rev-vdW-DF2 predicts that K2GeBr6 (P-3m1) has a ρ of 3.70 g/cm³.
r²SCAN+U fit to orders, mean field gives La2CrO2I4 (P21/m) (transition: Néel) a T_N^MF (total-energy mapping) of 72 K.
r²SCAN with independent particles and G0W0's gap, where absorption reaches 1 per μm gives sodium hydrosulfide (NaSH) (P21/m) (gap: G0W0, wavelength: 589, thickness: 500) an optical absorption edge taken at α = 1 μm⁻¹ of 5.83 eV.
r²SCAN+U predicts that Na3NiO4 (Pmn21) has a maximum local moment m_max of 0.60 μ_B, a magnetization of 0.00 T and a FM stabilisation energy against the most favourable competing order of -6 meV per magnetic atom.
G0W0 from HSE06 gives potassium phosphide (K3P) (P63/mmc) (start: HSE06) a minimum direct G0W0 band gap (HSE06 starting point) of 1.30 eV and a minimum direct gap minus fundamental gap (G0W0 on HSE06) of 0.05 eV.
GGA-PBE gives silver telluride (Ag2Te) (Pn-3m) a computed smallest valence-to-conduction band separation at the same k-point of 1.93 eV.
r²SCAN predicts that Hf2Zr2In (P21/m) has a G-modulus of 52 GPa and a Young's modulus E of 133 GPa.
r²SCAN gives rubidium hexafluorophosphate (RbPF6) (R-3) an ε_p of occupied Rb states of -6.15 eV.
r²SCAN+rVV10 predicts that MnPdP (P4/nmm) has a net magnetic moment μ of 0.67 μB per atom.
r²SCAN+rVV10 predicts that theophrastite (nickel hydroxide) has a V/N of 7.5 Å³ per atom. Measurements on it find a volume of 7.80 Å³/atom (293 K, diffraction).
r²SCAN+rVV10 gives KHTeOF4 (P21) a net magnetic moment μ of 0.00 μB per atom.
GGA-PBE predicts that KB2F7 (C2) has a formation enthalpy of -2.93 eV per atom.
r²SCAN predicts that Cd2Ru2O7 (Fd-3m) has a V/N of 11.8 Å³ per atom.
DD-r²SCANH with spin-orbit coupling predicts that Sr3TeS2 (P-3m1) has a DD-r²SCANH direct–fundamental gap difference E_g,dir − E_g of 0.84 eV.
r²SCAN gives Li5Ni3O8 (P-1) a computed band gap of 0.00 eV.
r²SCAN predicts that K4PdSn4 (I-4) has a ρ of 3.16 g/cm³, a signed distance to the hull of all other phases (positive above) of 66 meV/atom and a cohesive energy of 2.63 eV per atom.
r²SCAN gives PdSn4 (Ccce) a V/N of 24.1 Å³ per atom. Experiment gives it a volume of 23.55 Å³/atom (diffraction).
r²SCAN predicts that Ta4Ni2C3 (P4/mmm) has a formation enthalpy of -0.46 eV per atom.
GGA-PBE predicts that Cr3MnSi2B4 (Pmm2) has a maximum local moment m_max of 0.69 μ_B, a magnetization of 0.08 T, a magnitude of the spin polarization at the Fermi level of 32 % and a FM stabilisation energy against the most favourable competing order of 0.0 meV per magnetic atom.
HSE gives PbAu2F8 (I422) a V/N of 17.6 Å³ per atom.
r²SCAN+rVV10 predicts that Rb2SrMgP2 (Ibam) has a net magnetic moment μ of 0.00 μB per atom.
GGA-PBE predicts that Nb2Mn3Ga (P63/mmc) has a formation enthalpy of -0.19 eV per atom.
GGA-PBE predicts that TaMoN2 (P63/mmc) has a formation enthalpy of -0.74 eV per atom.
r²SCAN predicts that cubic copper(II) hexafluorozirconate (remark: the magnetic order is undecided) has a net magnetic moment μ of 0.12 μB per atom.